CuO$_2$Zn (space group F$\bar{4}$3m, #216) was studied in revPBE, where its average volume per atom equals 12.3 Å3/atom.
Within PET-OMat-S+D3(BJ) (machine-learned potential), AlNaO$_6$Si$_2$ jadeite (-0.75% equibiaxial strain in (001)) is found to have an average volume per atom of 10.1 Å3/atom. In experiments on unstrained AlNaO6Si2 (C2/c), the volume is 10.02 Å³/atom (2 K, diffraction).